Simulation summary

compound, space group, system, theory, remark, result, measured
(11-20) BaMoSbO6 surface, P312, 8.1 Å film, PBEsol, -, E_surf 0.52 J m⁻², -
Rb2PdH6, Fm-3m, "Sr substituting for Rb, 1 in 8", DSH, -, theoretical occupied-unoccupied gap 0.000 eV, -
Sc3InC, R-3m, "B substituting for C, 1 in 7", HSE06, -, "near-Fermi-level density of states (DOS, window half-width ≈ 0.4 eV) 0.276 states/eV per atom", -
Y2CoNiSn, Pm, -, LDA, -, "near-Fermi-level density of states (DOS, window half-width ≈ 0.4 eV) 0.883 states/eV per atom", -
Sr4PdZn3, Pmm2, "Au substituting for Zn (site 3 of 3), 1 in 12", PBEsol, -, substitution energy -1.20 eV, -
LaSnSe, I4/mmm, "neutral Sn interstitial, 30-atom cell, from the pure elements", PET-OMAD-S (machine-learned potential), -, defect formation energy 0.69 eV, -
(010) MnFe3PtNi3 surface, Imm2, 9.0 Å film, HSE06, -, theoretical band gap E_g 0.00 eV, -
WGe2, I4/mmm, "Sb substituting for W, 1 in 9", HSE06, -, substitution energy 4.52 eV, -
SrYF5, C2/c, "Br substituting for F (2-fold site), 1 in 20", r²SCAN+D3(BJ)-ATM, doubtful: it includes the strain energy of another functional's geometry, substitution energy 3.97 eV, -
CaYAuSn, F-43m, "(110) surface, 5.2 Å film", optB88-vdW, -, IP 3.59 eV, -
(100) SrPt2CuGa surface, I-4m2, 8.3 Å film, HISS, -, vacuum work function 3.56 eV, -
SnPtO4, -, sheet, mBEEF, -, E_vac − E_CBM 5.28 eV, -
In3Al4P2As5, Cm, "neutral Al vacancy (site 1 of 4), 42-atom cell, from the pure elements", r²SCAN, doubtful, defect formation energy 4.75 eV, -
Pd2B, Pnnm, "(001) surface, 6.2 Å film", BEEF-vdW, doubtful: it includes the strain energy of another functional's geometry, E_surf 1.84 J m⁻², -
(100) Ni7Si3 surface, C2/m, 11.9 Å film, r²SCAN, -, mean NN distance 2.315 Å; extent of the slab's atomic coordinates along the surface normal 10.51 Å; shortest interatomic distance d_min 2.280 Å, -
(11-20) InSbSe2 surface, R-3m, 18.7 Å film, HSE06, -, vacuum work function 4.12 eV, -
copper indium sulfide (CuInS2), Pnma, "(010)-oriented surface, 9.5 Å film", r²SCAN, -, E_surf 0.49 J m⁻², -
Hf2IrPd, Cmcm, "(001) surface, 8.6 Å film", PBEsol, -, "near-Fermi-level density of states (DOS, window half-width ≈ 0.2 eV) 0.682 states/eV per atom", -
In8Te3Se4S, Pm, "neutral O at an interstitial site, 32-atom cell, from the pure elements", r²SCAN+D3(BJ), -, defect formation energy -1.88 eV, -
Cu2SnS3, Fdd2, "(010) surface, 11.4 Å film", HSE06, -, IP 5.54 eV, "Cu2SnS3 (Cc): ionisation energy 5.18 eV (powder, photoemission yield spectroscopy)"
Mg6Se4TeS, Cm, -, SevenNet-0 (machine-learned potential), -, Voigt–Reuss–Hill shear modulus 17.17 GPa; isotropic Young's modulus in the Voigt–Reuss–Hill (VRH) scheme 45.62 GPa; max. Γ phonon freq. (computed cell) 311.0 cm-1; formation energy referenced to the P3m1 phases of Mg3Se2Te and Mg3Se2S 1.522 meV per atom; ν (Hill average) 0.329; longitudinal wave speed c_L in a polycrystal 4.626 km s⁻¹, -
ZrCoNiSn, F-43m, -, r²SCAN, "doubtful: a missing or small moment may come from starting with too little spin, or none", unit-cell parameter a 6.240 Å, -
TaFePt2, I4/mmm, "(100) surface, 7.7 Å film", r²SCAN, -, magnetic moment 0.71 μB/atom, -
(100) Cd3Zn2SeTe4 surface, I-4m2, 6.6 Å film, LDA, doubtful: it includes the strain energy of another functional's geometry, E_surf 0.42 J m⁻², -